Calculated properties

1. aluminum (R$\bar{3}$m, no. 166), under 5 GPa pressure: EAM (force field) enthalpy relative to the bcc phase -28.17 meV per atom
2. copper germanium sulfide (Cm, no. 8), Cm ordering: r²SCAN crystallographic density D$_{x}$ 4.428 g cm⁻³, average nearest-neighbour interatomic distance 2.239 Å, unit-cell edge length a 6.533 Å, unit cell dimension b 11.23 Å, unit cell dimension c 6.432 Å, β angle of the conventional unit cell 109.8 degrees; vs lab value: Cu2GeS3 (tetragonal ZnS-type): density 4.43 g/cm³ (X-ray)
3. Lu$_{4}$Sc$_{2}$CoO$_{12}$ (P1, no. 1): r²SCAN density of states within about 0.4 eV of the Fermi energy 0.398 states/eV per atom, degree of spin polarisation around E$_{F}$ -48.60 %, largest local spin magnetic moment μ$_{spin}$ 1.615 μ_B
4. Mo$_{2}$VTe$_{4}$ (P$\bar{1}$, no. 2): PBEsol+DMFT maximum PM-phase persistent d-shell moment 2.475 μ_B, highest instantaneous on-site magnetic moment of the d electrons 2.876 μ_B
5. Cs2NaInCl6 (Fm-3m): PBEsol+U+D3(BJ) electron effective mass 0.42 m_0
6. Co$_{4}$ZnSi$_{3}$ (R3, no. 146), -2.4% (0001) biaxial strain: PBEsol+DMFT theoretical band gap 0.00 eV
7. tantalum ditelluride (Fmm2, no. 42): r2SCAN+D3(BJ) average volume per atom 27.5 Å^3/atom; vs lab value: TaTe2 (C2/m): volume 26.32 Å³/atom (diffraction)
8. Co$_{5}$Ti$_{6}$ (Immm, no. 71): r²SCAN bulk modulus B 170 GPa